DFT results

| compound | space group | case | functional | remark | result | experiment |
|---|---|---|---|---|---|---|
| Ti2Pt2GeSn | R3m | - | DFT (r2SCAN) | - | ε(0) 23.5 | - |
| NaCdAs | F-43m | - | SOGGA | - | Hill shear modulus 26.12 GPa; isotropic Young's modulus in the Voigt–Reuss–Hill (VRH) scheme 65.92 GPa; elastic constant C11 82.83 GPa; elastic constant C12 27.73 GPa; elastic constant C44 25.21 GPa; isotropic Poisson ratio (VRH) 0.262 | - |
| SiP | P-3m1 | +0.5% biaxial strain in the (0001) plane | PET-OMat-S+D3(BJ) (machine-learned potential) | - | strain energy 0.586 meV atom⁻¹; average in-plane normal stress (+ tensile, − compressive) 0.936 GPa | - |
| Ti4C3O | Cmmm | - | GFN1-xTB (tight binding) | - | volume per atom 9.8 Å^3/atom | - |
| normal spinel Zn2SnO4 | - | fixed Zn2PbO4 cell | DFT (r2SCAN) | without LO-TO splitting | highest optical phonon frequency at Γ 650 cm^-1 | unstrained Zn2SnO4 (inverse spinel, Fd-3m): highest zone-centre phonon 667 cm⁻¹ (ceramic, 300 K, Raman spectroscopy) |
| Ge3Si2C | P3m1 | (10-10) biaxial strain, ε = +1% | hybrid DFT (HSE06) | - | calculated band gap 0.00 eV | - |
| Rb2Sr2AsSb | P4mm | - | DFT (r2SCAN) | - | effective mass of electrons 0.25 m_0 | - |
| Zr3GeO8 | I-42m | (110) plane strained biaxially by +2%, remaining dimensions unchanged | DFT-PBEsol | - | calculated band gap 3.91 eV | - |